{"formula": "rhombohedral ZnCl2 (zinc chloride)", "sg": "R-3m", "case": "under 1 GPa", "xc": "GW (G0W0 from PBEsol)", "theoretical minimum direct band gap [eV]": 6.367}
{"formula": "tetragonal barium titanate", "sg": "P4mm", "case": "+1.6% (110) biaxial strain, out-of-plane dimension fixed", "xc": "PBEsol0", "theoretical minimum direct band gap [eV]": 4.319, "experiment": "unstrained BaTiO3 (tetragonal, P4mm): smallest direct gap 3.13 eV (single crystal, 298 K, from k^2 extrapolation, optical absorption edge)"}
{"formula": "cubic CeOSe", "sg": "F-43m", "xc": "DFT-LDA", "theoretical minimum direct band gap [eV]": 1.087}
{"formula": "monoclinic KO3Cl", "sg": "P21/m", "case": "+0.75% shear strain between [100] and [010]", "xc": "r2SCAN0", "theoretical minimum direct band gap [eV]": 8.244, "experiment": "unstrained KO3Cl (P21/m): band gap 8.0 eV (reflection and photoemission yield spectra)"}
{"formula": "Cu2GaAlO4", "sg": "P2/m", "case": "at 10 GPa", "xc": "GW (G0W0 from PBE)", "theoretical minimum direct band gap [eV]": 2.698}
{"formula": "monoclinic HfTiO4 (hafnium titanate)", "sg": "P21", "xc": "hybrid DFT (HSE06)", "theoretical minimum direct band gap [eV]": 4.093}
{"formula": "Al5P3As2", "sg": "R3m", "xc": "DFT (PBEsol)", "theoretical minimum direct band gap [eV]": 2.127}
{"formula": "defect chalcopyrite cadmium indium telluride", "sg": "I-4", "xc": "hybrid DFT (HSE06)", "theoretical minimum direct band gap [eV]": 1.555, "experiment": "smallest direct gap 1.25 eV (293 K, unpolarized, optical absorption)"}
{"formula": "tetragonal SnZnO2", "sg": "P4mm", "xc": "vdW-DF-cx", "theoretical minimum direct band gap [eV]": 1.703}
{"formula": "monoclinic CuBO2", "sg": "P21/c", "xc": "hybrid DFT (HSE06)", "theoretical minimum direct band gap [eV]": 3.137}
{"formula": "orthorhombic AlB2N3", "sg": "Cmcm", "case": "under 8 GPa", "xc": "HSE06@PBE", "theoretical minimum direct band gap [eV]": 4.377}
{"formula": "rhombohedral Cs2Rb2PBr", "sg": "R-3m", "case": "lattice fixed to that of Rb2Cs2PCl", "xc": "HSE03", "remark": "doubtful: the step to a band edge, which was taken from another method's bands, may not hold here", "theoretical minimum direct band gap [eV]": 0.641}
{"formula": "rock-salt sodium iodide", "xc": "DFT (PBEsol)", "theoretical minimum direct band gap [eV]": 3.603, "experiment": "band gap 5.9 eV (300 K, Tl-activated scintillator)"}
{"formula": "SrZrN2", "sg": "R-3m", "xc": "HSE06@PBE", "theoretical minimum direct band gap [eV]": 1.798}
{"formula": "orthorhombic AlInAsSb", "sg": "Pmm2", "xc": "hybrid DFT (HSE06)", "theoretical minimum direct band gap [eV]": 0.695}
{"formula": "orthorhombic Sc2Se3 (scandium(III) selenide)", "sg": "Pnma", "xc": "PBE0", "theoretical minimum direct band gap [eV]": 1.732, "experiment": "Sc2Se3 (Fddd): band gap 2.13 eV"}
{"formula": "BN", "sg": "Fmm2", "case": "-1.5% biaxial strain in the (010) plane", "xc": "GW (G0W0 from PBE)", "theoretical minimum direct band gap [eV]": 6.375, "experiment": "BN (hexagonal layered, P63/mmc): smallest direct gap 6.36 eV (film, 300 K, photocurrent excitation spectroscopy)"}
{"formula": "monoclinic InTe (indium monotelluride)", "sg": "C2/m", "case": "-4.5% (001) biaxial strain, out-of-plane dimension fixed", "xc": "DFT-LDA", "remark": "doubtful: the gap is so narrow that the bands may be crossed or inverted", "theoretical minimum direct band gap [eV]": 0.203, "experiment": "unstrained InTe (tetragonal TlSe-type, I4/mcm): band gap 0.4 eV (77 K, scanning tunnelling spectroscopy)"}
{"formula": "trigonal AlB2P2Sb", "sg": "P3m1", "xc": "B3LYP", "theoretical minimum direct band gap [eV]": 1.789}
{"formula": "rock-salt sodium fluoride", "xc": "hybrid DFT (HSE06)", "theoretical minimum direct band gap [eV]": 8.682, "experiment": "band gap 11.5 eV (approximate)"}
{"formula": "InGaO3", "sg": "Cm", "case": "-3.6% uniaxial strain along [010], other dimensions held", "xc": "HSE03", "theoretical minimum direct band gap [eV]": 2.787, "experiment": "unstrained InGaO3 (β-Ga2O3 type, C2/m): band gap 3.3 eV (approximate)"}
{"formula": "tetragonal Zr3HfO8", "sg": "P-4m2", "case": "under uniaxial strain of +1.6% in the [110] direction", "xc": "HSE06@PBE", "theoretical minimum direct band gap [eV]": 6.101}
{"formula": "Sc3GaAl2N6", "sg": "Amm2", "xc": "DFT-LDA", "theoretical minimum direct band gap [eV]": 1.694}
{"formula": "Cd2SSe", "sg": "Cm", "case": "+0.5% biaxial strain in the (100) plane", "xc": "PBE0", "theoretical minimum direct band gap [eV]": 2.338}